Simulation summary

According to DFT (PBEsol), Hf4NiGe4 (C2/m, No. 12) has a near-Fermi-level density of states (DOS, window half-width ≈ 0.4 eV) of 0.442 states/eV per atom.
At the PET-OMat-S+D3(BJ) (machine-learned potential) level, the point defect V_S^{0} (site 6 of 6) in Zn7S6Te (R3m, No. 160) (42-atom cell, μ_i = μ_i(pure element)) shows a ΔE_f of 3.50 eV.
At the DFT (r2SCAN) level, Ta4TiWMo10 (Cmmm) shows a near-Fermi-level density of states (DOS, window half-width ≈ 0.4 eV) of 0.579 states/eV per atom and a formation energy referenced to the I4/mmm phases of Ta2TiMo5 and Ta2WMo5 of -5.938 meV atom⁻¹.
According to DFT (r2SCAN), the point defect Zr_La (site 1 of 2) in LaAlGe (P6_3/mmc, No. 194) (1/12 substitution) has a near-Fermi-level density of states (DOS, window half-width ≈ 0.4 eV) of 0.393 states/eV per atom.
At the hybrid DFT (HSE06) level, Nb14WPt (Cmmm, No. 65) shows a near-Fermi-level density of states (DOS, window half-width ≈ 0.4 eV) of 0.826 states/eV per atom.
According to BEEF-vdW, the point defect Sr_Ba in BaTiBi3 (P6_3/mmc, No. 194) (1/6 substitution) (remark: doubtful: it includes the strain energy of another functional's geometry) has a substitution energy of 0.53 eV.
At the r2SCAN+D3(BJ)+SOC level, C substituting for P (site 1 of 6) in InAlP2 (Pm) (1 in 12) shows a substitution energy of 3.21 eV.
According to DFT (r2SCAN), the (010) IrF4 surface (Fdd2, No. 43) (9.5 Å slab) has a computed band gap of 0.31 eV.
According to vdW-DF-cx, the point defect Sn_i^{0} in Sn3Ge3Si8 (P1, No. 1) (42 atoms per supercell) has a near-Fermi-level density of states (DOS, window half-width ≈ 0.4 eV) of 0.124 states/eV per atom.
At the DFT (r2SCAN) level, SrBe2N2 (I4/mcm) shows a formation enthalpy of -1.23 eV/atom.
At the DFT (r2SCAN) level, the point defect Ti_In in InSbF6 (C2/m, No. 12) (1/4 substitution) (remark: doubtful: the cells may differ in a second way, such as a distortion that only some of them made, so their differences needn't come from the stated change) shows a unit cell dimension a of 9.782 Å, a lattice parameter b of 6.236 Å, a c of 5.429 Å and a relative change in mean atomic volume of -4.321 %.
According to DFT (r2SCAN), the (110) YPtPdIn surface (F-43m, No. 216) (7.1 Å slab) has an E_vac − E_F of 3.73 eV.
At the mBEEF level, RbP2H3O6 (P-1, No. 2) (remark: doubtful: it includes the strain energy of another functional's geometry) shows a formation enthalpy of -1.90 eV/atom.
According to DFT (r2SCAN), a neutral Cu vacancy (16-fold site) in ScCu5 (F-43m) (48-atom cell) (remark: doubtful: a label or description may not fit the structure that was computed) has a near-Fermi-level density of states (DOS, window half-width ≈ 0.4 eV) of 0.497 states/eV per atom.
According to DFT-LDA, the (10-11) Ru surface (10.2 Å slab) has a computed band gap of 0.00 eV. When bulk Ru (P63/mmc) is measured, the band gap is 0 eV (a metal, no gap).
At the HSE03 level, the point defect C_N in Y5N (R-3m, No. 166) (1/4 substitution) shows a near-Fermi-level density of states (DOS, window half-width ≈ 0.4 eV) of 0.997 states/eV per atom.
According to DFT (r2SCAN), the (100) Nb5W2 surface (I4/mmm, No. 139) (8.0 Å slab) has a surface energy γ of 2.96 J/m^2.
At the DFT (PBEsol) level, the (110) surface of CuZnAs (F-43m) (8.1 Å film) shows an E_vac − E_F of 4.57 eV.
At the PET-OMat-S (machine-learned potential) level, the (110) surface of CrPt5 (P4/mmm) (7.7 Å film) shows a surface energy γ of 2.06 J/m^2.
At the DFT (PBEsol) level, the (10-10) surface of MnCo (P-3m1) (8.5 Å film) (remark: doubtful) shows a magnetic moment of 0.59 μ_B/atom.
At the DFT (r2SCAN) level, the point defect V_Ta^{0} in Ta2Nb5 (C2/m, No. 12) (28 atoms per supercell) shows a near-Fermi-level density of states (DOS, window half-width ≈ 0.4 eV) of 1.281 states/eV per atom.
At the TM level, MgHf3Ti2Ni6 (Immm, No. 71) (remark: doubtful: it includes the strain energy of another functional's geometry) shows a formation energy referenced to the Immm phases of MgTi5Ni6 and MgHf5Ni6 of -3.610 meV atom⁻¹.
At the DFT (r2SCAN) level, Co4CuNi3P4 (I-42m, No. 121) shows a near-Fermi-level density of states (DOS, window half-width ≈ 0.4 eV) of 0.395 states/eV per atom and a formation energy referenced to the P4/nmm phases of CoNiP and CoCuP of 1.536 meV atom⁻¹.
According to r2SCAN+SOC, an ultrathin sheet of SnSbTe3 (P2_1/m, No. 11) (1-layer-thick film) has a near-Fermi-level density of states (DOS, window half-width ≈ 0.2 eV) of 0.447 states/eV per atom.